[PBE+D3(BJ)] antimony sulfobromide (Pnma): cell parameter a = 8.181 Å, unit cell dimension b = 3.930 Å, c = 9.724 Å; vs experiment: a = 8.2, b = 3.95, c = 9.7 Å (diffraction, on the paper's own axes)
[PBEsol] Al2 As1 P1 (Cm): cell parameter a = 20.46 Å, unit cell dimension b = 3.940 Å, c = 6.823 Å, interaxial angle β in the conventional cell = 109.5 °
[PBE] cubic double perovskite Ba₂CaOsO₆: cell parameter a = 8.440 Å, crystal density = 6.640 g cm⁻³, average distance from each atom to its closest neighbor = 2.182 Å, min. internuclear distance = 1.937 Å; vs experiment: a = 8.359 Å (diffraction)
[PBEsol] fcc cobalt, substitutional iridium (Ir_Co), 1 in 27: cell parameter a = 3.484 Å, average of the 12 shortest interatomic distances from the doping site = 2.499 Å, relative change in mean atomic volume = 1.868 %
[PBE] vacancy-ordered double perovskite rubidium hexabromotellurate: cell parameter a = 11.09 Å, crystal density = 3.784 g cm⁻³, average distance from each atom to its closest neighbor = 2.998 Å, mean Rb–neighbor distance (12 nearest neighbors) = 3.923 Å; vs experiment: a = 10.774 Å (synchrotron powder X-ray diffraction)
[rVV10] WMoO6 (Pm), Ta substituting for W, 1 in 4: cell parameter a = 3.895 Å, unit cell dimension b = 3.757 Å, c = 7.285 Å, average of the 5 shortest interatomic distances from the doping site = 1.962 Å, relative change in mean atomic volume = 0.666 %
[PBE] Ca1 F4 Zn1 (I4₁/a): cell parameter a = 5.351 Å, c = 11.22 Å, crystal density = 3.750 g cm⁻³, average distance from each atom to its closest neighbor = 2.025 Å, min. internuclear distance = 1.958 Å; vs experiment: a = 5.323, c = 11.012 Å (scheelite type)
[r2SCAN] InNbO4 (P2/c): cell parameter a = 4.863 Å, unit cell dimension b = 5.803 Å, c = 5.158 Å; vs experiment: a = 4.843, b = 5.771, c = 5.149 Å (powder X-ray diffraction at ambient conditions, on the paper's own axes)
[PBE] Al6 Co1 Ir5 (Cmmm): cell parameter a = 4.241 Å, unit cell dimension b = 12.73 Å, c = 5.971 Å, crystal density = 12.18 g cm⁻³, average distance from each atom to its closest neighbor = 2.563 Å, min. internuclear distance = 2.544 Å
[PBEsol] rutile iridium dioxide, phosphorus dopant on an oxygen site (P_O), 1 in 16: cell parameter a = 4.547 Å, c = 3.193 Å, average of the 3 shortest interatomic distances from the doping site = 2.109 Å, relative change in mean atomic volume = 4.171 %
[PBEsol] β-tin Si (I41/amd): cell parameter a = 4.769 Å, c = 2.643 Å, crystal density = 3.104 g cm⁻³, average distance from each atom to its closest neighbor = 2.474 Å, min. internuclear distance = 2.474 Å; vs experiment: Si (diamond, Fd-3m): density = 2328 kg/m³ (298 K)
[PBE] N7 Sc4 Y3 (R3m), carbon dopant on a nitrogen site (C_N) (site 4 of 7), 14.3% C: cell parameter a = 3.321 Å, c = 57.58 Å, average of the 6 shortest interatomic distances from the doping site = 2.431 Å, relative change in mean atomic volume = 1.584 %
[PBEsol] Al3 As2 In1 Sb2 (C2), sulfur dopant on an antimony site (S_Sb), 1 in 8: cell parameter a = 13.19 Å, unit cell dimension b = 6.005 Å, c = 6.004 Å, average of the 4 shortest interatomic distances from the doping site = 2.525 Å, relative change in mean atomic volume = -1.665 %
[PBE] KO3Cl (Pnma): cell parameter a = 13.84 Å, unit cell dimension b = 5.729 Å, c = 4.741 Å, crystal density = 2.166 g cm⁻³, average distance from each atom to its closest neighbor = 1.787 Å, min. internuclear distance = 1.514 Å; vs experiment: a = 13.368, b = 5.582, c = 4.65 Å (296 K, diffraction, on the paper's own axes); KO3Cl (monoclinic, P21/m): density = 2.32 g/cm³ (specific gravity)
[PBE] Co2SiO4 (I41/amd), Ga substituting for Si, 1 in 4: cell parameter a = 5.794 Å, c = 8.201 Å, average of the 4 shortest interatomic distances from the doping site = 1.881 Å, relative change in mean atomic volume = 1.954 %
[r2SCAN] S1 Se1 Zn2 (P3m1): cell parameter a = 3.903 Å, c = 12.82 Å